Simulation summary

In the lab, CaCuIn2 (Cmcm) shows a volume of 22.09 Å³/atom (diffraction). r2SCAN meta-GGA predicts that CaCuIn2 (space group Cmcm) has an average volume per atom of 22.1 Å³ per atom.

r2SCAN meta-GGA predicts that Mn2Ir9Zn (space group P4/mmm) has an average volume per atom of 14.0 Å³ per atom.

r2SCAN meta-GGA predicts that rhombohedral Sc3Cu8Zn (space group No. 160) has an average volume per atom of 14.2 Å³ per atom.

As measured, ScCo (Pm-3m) has a volume of 15.55 Å³/atom (diffraction). r2SCAN meta-GGA predicts that orthorhombic ScCo (space group No. 63) has an average volume per atom of 17.1 Å³ per atom.